Computed values

Q: What does r²SCAN+rVV10 give for rhombohedral ScInAl2N4 (space group R-3m) (-1.2% (0001) biaxial strain)?
A: The calculated Eg is 1.86 eV.

Q: What does DFT (PBEsol) give for monoclinic Si3Sn (space group C2/m) (remark: without LO-TO splitting)?
A: The highest Γ-point phonon frequency is 470 cm-1.

Q: What does DFT (PBEsol) give for monoclinic LaAlTe2 (space group Pm) (uniaxial [001] strain of -1.2%) (remark: without LO-TO splitting)?
A: The highest Γ-point phonon frequency is 283 cm-1.

Q: What does DFT (PBEsol) give for rhombohedral CaMgPH (space group R-3m) (-1% (11-20) biaxial strain)?
A: The min. optical phonon freq. at Γ (imag. as negative) is 128.1 cm-1.

Q: What does DFT (PBEsol) give for CsMg4PAs2 (space group P4/mmm) (+2% biaxial strain in the (100) plane) (remark: doubtful)?
A: The static dielectric constant is 15.3.

Q: What does mBEEF give for cubic Sr3CaO4 (space group Pm-3m) (+1% [001] uniaxial strain, lateral dimensions fixed)?
A: The calculated direct band gap is 4.038 eV.

Q: What does MS-B86bl give for BaMgS2O8 (space group P-3m1) (remark: doubtful)?
A: The hole effective mass mh* harmonically averaged over directions is 2.374 m0.

Q: What does HSEsol give for orthorhombic GaAlN2 (space group Pmmn) (4 GPa)?
A: The calculated Eg is 3.55 eV.

Task: estimate the AM05 result for trigonal Sc2N (space group P-3m1) (at the lattice parameters of Sc2O).
Answer: calculated Eg 0.00 eV

Q: What does DFT (r2SCAN) give for trigonal MgTlO6I (space group P312)?
A: The min. optical phonon freq. at Γ (imag. as negative) is 99.18 cm-1.

In the lab, MgTe (F-43m) at ambient pressure shows a band gap of 3.5 eV (quoted in the Experimental column of Table 1).
Task: estimate the DFT (PBEsol) result for MgTe (space group R3m) (at 2 GPa).
Answer: calculated direct band gap 2.589 eV

Q: What does DFT (LDA) give for Pd2PtSn4 (space group C2/m)?
A: The electronic density of states near the Fermi level (within about 0.4 eV) is 0.369 states/eV per atom.